{"formula": "trigonal Mg5O4(OH)2", "sg": "P-3m1", "xc": "r2SCAN+rVV10", "V/N [Å^3/atom]": 9}
{"formula": "Rb4SBr2", "sg": "I41/amd", "xc": "r2SCAN+rVV10", "V/N [Å^3/atom]": 39}
{"formula": "HgCd4Se5", "sg": "R3m", "xc": "HSE06+D3", "V/N [Å^3/atom]": 28}
{"formula": "hexagonal ZrBi", "sg": "P63/mmc", "xc": "DFT (r2SCAN)", "V/N [Å^3/atom]": 27, "lab value": "ZrBi (Cmcm): volume = 24.80 Å³/atom (293 K, diffraction)"}